Calculated properties

1. Cu3O4 in C2/m, No. 12: r²SCAN+rVV10 mean atomic volume 9.8 Å^3/atom
2. Ni13La in Fm-3c, No. 226: r²SCAN+rVV10 mean atomic volume 12.3 Å^3/atom
3. Zr4HfSb4 in Cmcm, No. 63: r²SCAN+rVV10 mean atomic volume 21.9 Å^3/atom
4. Ir2CrTiB2 in P-62m, No. 189: r2SCAN mean atomic volume 11.3 Å^3/atom
5. Mn3C in I-42m: r2SCAN mean atomic volume 9.9 Å^3/atom
6. claudetite II (As2O3): r²SCAN+D4 mean atomic volume 16.8 Å^3/atom; vs experiment: volume = 15.41 Å³/atom (diffraction)
7. Y2Te3 in C2/m, No. 12: r²SCAN+rVV10 mean atomic volume 34.5 Å^3/atom
8. PdSrSi3 in I4mm, No. 107: r2SCAN mean atomic volume 18.6 Å^3/atom
9. Ni3CuO4 in Pm-3m, No. 221: r²SCAN+U mean atomic volume 9.2 Å^3/atom
10. Ti3Fe9Ge4 in Pm-3m: r2SCAN mean atomic volume 12.3 Å^3/atom
11. ScLiCs2I6 in Fm-3m, No. 225: r2SCAN mean atomic volume 41.0 Å^3/atom
12. YRh3C in Pm-3m: PBE mean atomic volume 14.5 Å^3/atom